[PET-OMat-S (machine-learned potential)] rhombohedral Ag4Al3La (R-3m): lowest zone-center optical phonon frequency (negative if imaginary) = 56.70 cm-1
[r²SCAN+SOC] tetragonal Ag5Ca4Sr (P4/mmm), -0.5% (001) biaxial strain: DOS within ~0.2 eV of EF = 0.683 states/eV per atom
[DFT (LDA)] orthorhombic Ir2NbSb2Y (Pmn21): theoretical electronic band gap = 0.60 eV
[hybrid DFT (HSE06)] Hf3B4 (Immm), at 15 GPa: DOS within ~0.2 eV of EF = 0.207 states/eV per atom
[DFT-PBEsol] orthorhombic CaMgSe4Zn2 (Imm2): ΔHf = -0.98 eV/atom
[MS-PBEl] tetragonal Al4FeGa2Sc2 (I4/mmm): ΔHf = -0.43 eV/atom
[r²SCAN0] hexagonal KO2Ta (P63/mmc): theoretical electronic band gap = 3.05 eV
[DFT (r2SCAN)] NbMoCr2N2 (P4mm), -1.5% biaxial strain in the (001) plane, other dimensions held: DOS within ~0.2 eV of EF = 0.363 states/eV per atom, elastic strain energy = 13.65 meV atom⁻¹, average in-plane stress (σxx + σyy)/2 (tensile > 0) = -13.87 GPa
[r²SCAN+rVV10] trigonal B3Ga5N7P (P3m1): ΔHf = -0.43 eV/atom
[mBJ] orthorhombic CH4N2Te (Pnma): harmonic average of the effective mass of holes over crystal directions = 2.768 mₑ
[optB88-vdW] trigonal AgAuCuSn2 (P3m1) (remark: doubtful: it relaxed to a cell whose proportions differ from the given one's by over 8%): DOS within ~0.2 eV of EF = 0.426 states/eV per atom
[DFT-PBEsol] rhombohedral BiNa2Se6Ta (R-3): ΔHf = -0.47 eV/atom
[vdW-DF-cx] monoclinic tin(II) oxalate (C2/c), -1.5% (001) biaxial strain (remark: doubtful): conduction-band effective mass = 4.06 mₑ
[DFT (r2SCAN)] orthorhombic AlAs6Ga3In2 (C222): average volume per atom = 24.6 A^3/atom
[BEEF-vdW] cubic Ac2FeNaSe6 (Fm-3m): average volume per atom = 25.4 A^3/atom
[DFT (r2SCAN)] rutile magnesium fluoride: theoretical direct band gap = 8.106 eV; vs expt.: band gap = 12.0 eV
[hybrid DFT (HSE06)] TaSn2PtS8 (P2/m) (remark: doubtful: it includes the strain energy of another functional's geometry): ΔHf = -0.51 eV/atom
[DFT-PBEsol] rhombohedral HfP2Sc (R-3m): ΔHf = -1.47 eV/atom
[CHGNet 0.3.0 (machine-learned potential)] tetragonal barium chromate (I41/a): average volume per atom = 16.6 A^3/atom; vs expt.: BaCrO4 (Pnma): volume = 15.38 Å³/atom (diffraction)
[PET-OMAD-S (machine-learned potential)] tetragonal Ge7Si (P-4m2), -1% [100] uniaxial strain: average volume per atom = 22.2 A^3/atom
[DFT (r2SCAN)] rhombohedral Cr9W4 (R-3m): DOS within ~0.4 eV of EF = 1.032 states/eV per atom
[DFT-PBEsol] rhombohedral LaS2Tl (R-3m): average volume per atom = 28.0 A^3/atom
[DFT (r2SCAN)] cubic BaTiO3 (Pm-3m), -0.8% biaxial strain in the (001) plane: conduction-band effective mass = 0.63 mₑ; vs expt.: unstrained BaTiO3 (phase not stated): electron mass = 10 m_e (smallest effective mass, slightly oxygen-deficient)
[hybrid DFT (HSE06)] orthorhombic AgCo3Ni2Ta2 (Cmmm): DOS within ~0.2 eV of EF = 0.222 states/eV per atom
[rVV10] monoclinic C5H11NO5 (Cc): average volume per atom = 8.2 A^3/atom; vs expt.: volume = 8.36 Å³/atom (122 K, diffraction)
[hybrid DFT (HSE06)] chalcopyrite zinc tin arsenide (I-42d): unit-cell parameter a = 5.880 angstrom, c = 11.78 angstrom, calculated density = 5.445 g/cm³, average distance from each atom to its closest neighbor = 2.516 angstrom, shortest Zn nearest-neighbour distance = 2.483 angstrom, longest Zn bond length in the first coordination shell = 2.483 angstrom; vs expt.: a = 5.851, c = 11.704 Å (chalcopyrite, 298 K), density = 5.53 g/cm³ (298 K, pycnometry)
[DFT (r2SCAN)] tetragonal Ni4Ta3 (I4/mmm), +2% [100] uniaxial strain: c = 19.33 angstrom, calculated density = 13.40 g/cm³, average distance from each atom to its closest neighbor = 2.583 angstrom, shortest Ta nearest-neighbour distance = 2.582 angstrom, longest Ta bond length in the first coordination shell = 3.207 angstrom, strain averaged over the two transverse directions = -0.752 %
[DFT (r2SCAN)] ScSb (P4/mmm): average volume per atom = 23.8 A^3/atom; vs expt.: ScSb (Fm-3m): volume = 25.14 Å³/atom (diffraction)
[HSEsol] tetragonal Ni3Se4V (P-42m), +1% (001) biaxial strain: average volume per atom = 18.2 A^3/atom
[DFT (r2SCAN)] orthorhombic CPTa3 (Cmcm), constrained to the V3CP lattice: average distance from each atom to its closest neighbor = 2.098 angstrom, mean bond length between the Ta site and its 2 nearest neighbours = 2.061 angstrom
[DFT (r2SCAN)] orthorhombic CdS2Se2Zn3 (Cmm2), constrained to the PbZn3S2Se2 lattice: conduction-band effective mass = 0.14 mₑ
[DFT-PBEsol] orthorhombic CuNiPdSn (Pmmm), sheared by +1.2% between the [001] and [010] axes: DOS within ~0.2 eV of EF = 0.434 states/eV per atom, Fermi velocity averaged over the Fermi surface = 5.852 10⁵ m/s, elastic strain energy = 0.341 meV atom⁻¹, shear stress τ = 0.695 GPa